First-principles data

compound  symmetry  case  expt.  method  calculated band gap Eg [eV]
2H-zinc(II) sulfide  -  shear strain of +3% between the [0001] and [11-20] directions  unstrained ZnS (2H, P63mc): band gap = 3.91 eV (2 K, gap at Gamma)  DFT (PBEsol)  2.13
zinc germanium diarsenide  R3m  -  ZnGeAs2 (I-42d): band gap = 1.15 eV  HISS  0.00
SrCuIn2Ge  I4mm  -  -  HSE06 hybrid DFT  0.00
CdAs2  I4122  -4.5% biaxial strain in the (110) plane, other dimensions held  unstrained CdAs2 (tetragonal, I4122): band gap = 1.0 eV  HSE06 hybrid DFT  1.21
AgIn2Ni2Pd  Cmmm  -  -  HSE03  0.00
Al2C3GaZr6  C2/m  under biaxial strain of -3% in the (001) plane  -  HSE06 hybrid DFT  0.00
CuNbPdRu  Pmmm  lattice fixed to that of NbRuNiCu  -  WC  0.00
wurtzite zinc(II) selenide  -  +0.5% [11-20] uniaxial strain  unstrained ZnSe (wurtzite, P63mc): band gap = 2.8 eV (300 K, direct)  r2SCAN meta-GGA  1.90
Lu2Mg  P6_3/mmc  lattice fixed to that of Lu2In  -  DFT (PBEsol)  0.00
barium aluminum tantalate  Fm-3m  -  -  HSEsol  5.05
PdPt5  P4/mmm  -  -  HSEsol  0.00
TlGaSSe  C2/m  -1.5% uniaxial strain along [100]  -  DFT-LDA  0.21
KHS  I4mm  -  -  PBE0  4.68
ordered In0.5Al0.5GaO3  Cm  -  -  DD-RSH-CAM+SOC  5.74
ordered IrPTe0.75S0.25  R3  under biaxial strain of +1.5% in the (0001) plane  -  DFT-LDA  1.00
AgGe2S4Y  P2/m  -  -  r2SCAN meta-GGA  0.70
caesium hexafluorobromate  R-3m  -  -  revTPSS  3.87
LiTa3O8  C2/c  -  -  r2SCAN+D3(BJ)  3.94
wurtzite boron monophosphide  P6_3mc  under biaxial strain of -1% in the (0001) plane  unstrained BP (phase not stated): band gap = 2.1 eV (approximate value)  M06-HF  5.24
Al2Cu4ZnZr  P4/mmm  -  -  r2SCAN+SOC  0.00
ordered In0.5Al0.5N  I-42d  -1.5% strain along the [001] axis, no transverse cell relaxation  In0.5Al0.5N (alloy, wurtzite, P63mc): optical gap = 2.56 eV (film, sputtered on sapphire, degenerate n-type 10^20-10^21 cm-3, Burstein-Moss shifted)  vdW-DF-cx  1.50
Ir5Ta  P2/m  -  -  r2SCAN+rVV10  0.00
Y4Al2O  I4/mmm  -  -  OFR2  0.00
In  I4/mmm  +0.8% uniaxial strain along [110]  unstrained In (I4/mmm): band gap = 0 eV (a metal, no gap)  vdW-DF2  0.00
ordered Ba0.5Sr0.5SO3  R-3  -  -  HISS  6.75
α-germanium monotelluride  -  under biaxial strain of -0.8% in the (10-10) plane  unstrained GeTe (R3m): optical gap = 0.8 eV (crystalline, approximate absorption edge, probably Burstein-shifted above the true gap)  GLLB-SC  0.76
B20 CoSi  P213  +1.5% uniaxial strain along [111]  -  HSE06 hybrid DFT  0.00
Ca2CdBr6  C2/m  -  -  GLLB-SC  5.26
Al4As4BiGa  I-4m2  -  -  evGW0@PBEsol  1.22
FInSe  C2/m  -  -  r2SCAN+D3(BJ)  1.45
SbGaTe3  P21/m  -  -  HSE06+D3(BJ)  0.73
ordered BiSbS0.5Se0.5Te2  Cm  +2% strain along the [001] axis, no transverse cell relaxation  -  HSE06+D3(BJ)  0.76